DFT results

- Ge2Si (Imm2, No. 44), 8 GPa: GGA-PBEsol (remark: doubtful) mean electron effective mass 0.25 m_e
- Cd5ZnS3Se3 (P3m1, No. 156): GGA-PBE (remark: doubtful: it includes the strain energy of another functional's geometry) formation energy -0.62 eV/atom
- α-quartz silicon dioxide: PET-OMat-S (machine-learned potential) volume 13.3 Å³/atom; vs lab value: volume = 12.56 Å³/atom (298 K, diffraction)
- Ga2Al2BP5 (R3m, No. 160), -3% uniaxial deformation along [11-20]: GGA-PBE mean electron effective mass 0.24 m_e
- ZB indium(III) phosphide, -0.5% uniaxial deformation along [110]: GGA-PBEsol density 4.777 g/cm³, mean distance to the nearest neighbour 2.542 Å, shortest distance from In to its first shell of neighbours 2.542 Å, longest distance from In to its first shell of neighbours 2.545 Å, mean transverse strain 0.140 %; vs lab value: unstrained InP (F-43m): density = 4.81 g/cm³
- ZrPtSSe3 (P3m1): PBE+D3(BJ) volume 21.8 Å³/atom
- W3MoTe8 (Pm, No. 6), 1 GPa: PBE+D3(BJ) density of states within about 0.4 eV of the Fermi level 0.312 states/eV per atom
- WMoSi4 (P2, No. 3), -2.4% isotropic strain within the (001) plane: RPBE calculated band gap 0.00 eV
- zinc(II) selenide (ZnSe) (P6422, No. 181): SCAN mean electron effective mass 0.10 m_e; vs lab value: ZnSe (phase not stated): electron mass = 0.16 m_e (4.2 K, photoluminescence)
- Eu2Cd2SiP (Pmmn): PBE+U calculated gap between filled and empty bands at the mesh's k-points, which can be wider than the band gap (0 if under 0.1 eV) 0.00 eV
- MnCo2Ge (Fm-3m, No. 225): GGA-PBE density of states within about 0.2 eV of the Fermi level 0.313 states/eV per atom, mean Fermi velocity 5.178 10⁵ m/s, spin polarisation near the Fermi level 96.95 %, largest spin moment on one atom 2.931 μB; vs lab value: ordered moment = 3.25 μB (for Mn, XMCD)
- KAs4O6I (P6/mmm, No. 191): GGA-PBE calculated smallest direct gap 2.811 eV
- TiTaSiGe (Pmmm, No. 47), +1% isotropic strain within the (001) plane: GGA-PBE density of states within about 0.2 eV of the Fermi level 0.494 states/eV per atom, energy relative to the unstrained cell 1.833 meV/atom, mean in-plane stress, positive in tension 1.802 GPa
- GeSi2O6 (C222), +1.5% uniaxial strain along [001]: HSE06@PBE calculated band gap 6.67 eV
- ZrHfO4 (P-4m2, No. 115): SevenNet-l3i5 (machine-learned potential) volume 11.5 Å³/atom
- MgZnO2 (Cmmm, No. 65): rigid-ion Morse (force field) lowest optical phonon at the zone centre (negative if imaginary) 62.31 cm⁻¹
- Na2ReMoO6 (R-3, No. 148), sheared by +3.6% between the [1-100] and [0001] axes: SevenNet-0 (machine-learned potential) energy relative to the unstrained cell 1.458 meV/atom, shear stress 1.201 GPa
- Ru5Ir (P-6m2): GGA-PBE density of states within about 0.2 eV of the Fermi level 0.815 states/eV per atom
- Ti3VAl2C2 (P3m1, No. 156), +2% isotropic strain within the (0001) plane: r²SCAN strain normal to the (0001) plane -1.104 %
- Ba2ZrTiO6 (P4/mmm), +0.5% uniaxial strain along [001]: GGA-PBEsol volume 13.8 Å³/atom
- Ba2LaSbO6 (R-3): GGA-PBE lowest optical phonon at the zone centre (negative if imaginary) 35.10 cm⁻¹
- In2AlGaSSe3 (P3m1, No. 156): HSE06@PBE calculated smallest direct gap 1.322 eV
- InGaPSb (Ima2): PET-OMAD-S (machine-learned potential) energy relative to the Pmm2 order 3.053 meV/atom
- Ba2BiTaO6 (Pmm2, No. 25): GGA-PBE mean electron effective mass 1.15 m_e